First-principles data

Task: estimate the r2SCAN result for Ir3Zn (#44).
Answer: D_calc 18.99 g cm⁻³, signed distance to the hull of all other phases (positive above) -1 meV per atom, cohesive energy per atom 5.81 eV per atom and DOS at the Fermi level 0.47 per eV per atom

Q: What does r2SCAN+rVV10 give for Y4C7 (#14)?
A: The net magnetization is 0.00 μ_B/atom.

Q: What does HSE06+D3 give for BiAsSe3 (R3m)?
A: The theoretical minimum direct band gap is 0.57 eV, the theoretical SOC-corrected band gap is 0.25 eV, the D_calc is 7.12 g cm⁻³ and the signed distance to the hull of all other phases (positive above) is 44 meV per atom.

Q: What does r2SCAN+rVV10 give for PrMnO4 (#141)?
A: The average electron effective mass is 5.79 m_0.

Q: What does r2SCAN+D4 give for AgRhS2 (#11)?
A: The D_calc is 5.98 g cm⁻³ and the signed distance to the hull of all other phases (positive above) is -9 meV per atom.

Q: What does r2SCAN give for the (102) surface of Ag16Ga7SbB8S32 (I-4)?
A: The γ_surf is 0.34 J m⁻².

Q: What does DD-RSH-CAM with spin-orbit coupling give for ilmenite-type zinc tin trioxide (#148)?
A: The theoretical VBM–CBM gap is 4.39 eV.
As measured, it has a band gap of 3.7 eV (powder, optical absorption).

Q: What does r2SCAN give for CuPt7N16 (#148)?
A: The D_calc is 12.31 g cm⁻³, the signed distance to the hull of all other phases (positive above) is 452 meV per atom, the cohesive energy per atom is 4.60 eV per atom and the DOS at the Fermi level is 0.14 per eV per atom.

Q: What does r2SCAN give for Si2ON2 (Cmc21)?
A: The E_f is -1.83 eV per atom.
Experiment gives Si2ON2 (Cmc21) a formation enthalpy of -888 kJ/mol, or -1.84 eV/atom (powder, 298.15 K, Knudsen-cell mass spectrometry).

Task: estimate the rev-vdW-DF2 result for BiSb7F40 (#2).
Answer: volume 14.9 A^3/atom

Task: estimate the r2SCAN result for LaAuO2 (#166).
Answer: net magnetization 0.00 μ_B/atom

Task: estimate the r2SCAN result for YZrSn (#129).
Answer: volume 26.3 A^3/atom

Task: estimate the r2SCAN result for Nd2CuIn3 (#156).
Answer: average formation energy E_f for a vacancy set 1.51 eV

Task: estimate the r2SCAN result for Pr2Ir3Al9 (#63).
Answer: volume 17.2 A^3/atom

Task: estimate the r2SCAN result for LuFe2Co (R-3m).
Answer: maximum atomic magnetic moment μ_max 2.70 Bohr magnetons, magnetization 1.18 T, unsigned degree of spin polarisation at E_F 29 % and energy gain of the FM state over the most stable alternative spin configuration 103 meV per magnetic atom

Q: What does QSGW with the vertex give for ordered Mg0.5Cd0.5GeP2 (#82)?
A: The E_g (QSGW with vertex corrections) is 2.40 eV and the lowest direct QP bandgap (QSGW incl. vertex correction) is 2.43 eV.

Q: What does r2SCAN give for a (101) slab of CaPdCu (#74)?
A: The γ_surf is 1.07 J m⁻².

Task: estimate the r2SCAN+rVV10 result for a (0001) slab of HgSn2As2 (#166).
Answer: γ_surf 0.33 J m⁻²

Task: estimate the HSE06 result for ordered Mg0.2Cd0.8Se (#156).
Answer: theoretical minimum direct band gap 1.71 eV and theoretical SOC-corrected band gap 1.58 eV

Q: What does HSE06 give for Ba3ZnO4 (#62)?
A: The volume is 17.9 A^3/atom.

Task: estimate the HSE06 result for tetragonal zircon bismuth vanadium tetraoxide.
Answer: theoretical VBM–CBM gap 3.74 eV

Q: What does r2SCAN give for pyrochlore Pb2Ta2O7 (Fd-3m)?
A: The E_f is -2.46 eV per atom.

Task: estimate the r2SCAN+rVV10 result for Ba3Al2O6 (#139).
Answer: D_calc 5.80 g cm⁻³, signed distance to the hull of all other phases (positive above) 124 meV per atom and cohesive energy per atom 5.92 eV per atom

Q: What does r2SCAN give for Ca5Si2 (#15) (no spin)?
A: The D_calc is 1.99 g cm⁻³, the cohesive energy per atom is 3.25 eV per atom and the DOS at the Fermi level is 0.292 per eV per atom.